* cubic Li2CdSn (F-43m): MS0 ΔHf -0.39 eV/atom
* Cs3VTe4 (I-43m): PET-OMAD-S (machine-learned potential) (remark: without LO-TO splitting) maximum zone-center phonon frequency (no LO-TO splitting) 307 cm-1
* orthorhombic Ti3Pd2PtGe2Si (Amm2), uniaxial strain ε = +2% along [001]: r²SCAN mean atomic volume 15.4 Å3/atom
* tetragonal U3Si2Ge2 (I4/mmm): r²SCAN density of electronic states g(E) within roughly 0.2 eV on either side of the Fermi level 1.204 states/eV per atom
* cubic gallium selenide (GaSe) (Fm-3m): PET-MAD-S 1.6 (machine-learned potential) mean atomic volume 20.4 Å3/atom; vs observed: GaSe (P63/mmc): volume 24.24 Å³/atom (diffraction)
* tetragonal Sc3Cu2Cd (P4/mmm): HSE (remark: without LO-TO splitting) maximum zone-center phonon frequency (no LO-TO splitting) 237 cm-1
* monoclinic CrTi2NbN4 (Cm), up-up-down magnetic order: GGA-PBEsol density of electronic states g(E) within roughly 0.4 eV on either side of the Fermi level 0.481 states/eV per atom, spin polarization near EF 4.20 %, maximum local spin moment 1.818 Bohr magnetons, total energy with respect to the solution started from parallel spins 73.42 meV per Cr atom
* orthorhombic chrome carbide (Cr3C2) (Pnma), pressure: 1.5 GPa: r²SCAN density of electronic states g(E) within roughly 0.4 eV on either side of the Fermi level 0.649 states/eV per atom